Computed values

HSE06 predicts that CdLi2SiTe4 in I-42m (under uniaxial strain of -0.75% in the [001] direction) has a volume of 30.4 Å³/atom.
HSE06+D3 gives C2HgN2 in I-42d (at a pressure of 6 GPa) a volume of 16.2 Å³/atom. Measurements on C2HgN2 (I-42d) at ambient pressure find a volume of 20.90 Å³/atom (diffraction).
rVV10 predicts that WNb2ZrSe8 in Pmm2 has a volume of 23.3 Å³/atom.
PBEsol predicts that SnCoO3 in R-3 (under uniaxial strain of -1% in the [0001] direction) has a volume of 11.2 Å³/atom.
rVV10 gives C16H6F4N2O2 in P21/c (at a pressure of 2 GPa) a volume of 9.2 Å³/atom. Experiment gives C16H6F4N2O2 (P21/c) at ambient pressure a volume of 10.29 Å³/atom (100 K, diffraction).
PBEsol predicts that CuSiAsS in R3m has a volume of 18.8 Å³/atom.
PBEsol gives Sr2NiAuAl4 in Amm2 (-3% biaxial strain in the (001) plane) a volume of 20.7 Å³/atom.
r2SCAN+D3(BJ) gives C6H4F4Cl2N2 in P-1 a volume of 12.8 Å³/atom.
EAM (force field) predicts that CoCu8 in I4/mmm has a volume of 11.8 Å³/atom.
MACE-MPA-0 (machine-learned potential) predicts that Ga7Cd in Fm-3m has a volume of 19.6 Å³/atom.
N12 gives CaMg3La2Ni4 in C222 a volume of 20.2 Å³/atom.
PBEsol predicts that Cu2Ni in Cmcm has a volume of 11.0 Å³/atom.
PBEsol gives Sn5Ga2Ti4Ge in Cm a volume of 18.6 Å³/atom.
r²SCAN gives CuPtCo3 in R3m (at a pressure of 5 GPa) a volume of 11.9 Å³/atom.
PBEsol predicts that Ta2Hf3N5 in C2/m (+1.2% (001) biaxial strain) has a volume of 11.1 Å³/atom.
r²SCAN predicts that ZnIr2Ta2 in P4/mbm has a volume of 16.8 Å³/atom.
PBEsol gives Al6Zn6ErY2 in Fmmm a volume of 17.9 Å³/atom.
rev-vdW-DF2 gives C3H12InN in R3m a volume of 10.6 Å³/atom.
r²SCAN gives CuNb6AsP in P-6 (+1.2% (0001) biaxial strain) a volume of 16.7 Å³/atom.
r²SCAN predicts that BaP2HfO6 in R-3 has a volume of 14.9 Å³/atom.
r²SCAN predicts that InLaCs2I6 in P4/mmm has a volume of 54.3 Å³/atom.
OFR2 predicts that Al2LuLaO6 in P4/mmm has a volume of 10.2 Å³/atom.
PET-OMAD-S (machine-learned potential) gives MgTl2P2 in P63/mmc a volume of 23.8 Å³/atom.
LDA gives Al3GaP4 in P-43m a volume of 20.1 Å³/atom.
PBEsol predicts that NiSr2TeO6 in I4/m (remark: not the ground state) has a volume of 12.3 Å³/atom. As measured, NiSr2TeO6 (C2/m) has a volume of 12.34 Å³/atom (diffraction).
rigid-ion Morse (force field) gives tetragonal TiCaO3 (under uniaxial strain of -0.75% in the [001] direction) a volume of 11.3 Å³/atom. In experiments on unstrained TiCaO3 (I4/mcm), the volume is 11.76 Å³/atom (298 K, diffraction).
PET-OMat-S (machine-learned potential) predicts that CdPb3SeTe3 in Cm (at a pressure of 4 GPa) has a volume of 29.8 Å³/atom.
LDA gives dry ice (CO2) (at a pressure of 6 GPa) a volume of 10.3 Å³/atom. When CO2 (Pa-3) at ambient pressure is measured, the volume is 14.82 Å³/atom (150 K, diffraction).
PBEsol gives TiHfYKO6 in F-43m (at a pressure of 8 GPa) a volume of 11.9 Å³/atom.
SevenNet-l3i5 (machine-learned potential) predicts that Co6RhRu3 in P3m1 (under uniaxial strain of +3% in the [1-100] direction) has a volume of 12.6 Å³/atom.
PBEsol gives CuRuMo in I4mm a volume of 13.5 Å³/atom.
r²SCAN predicts that Au2RuFeO8 in I-4 has a volume of 12.3 Å³/atom.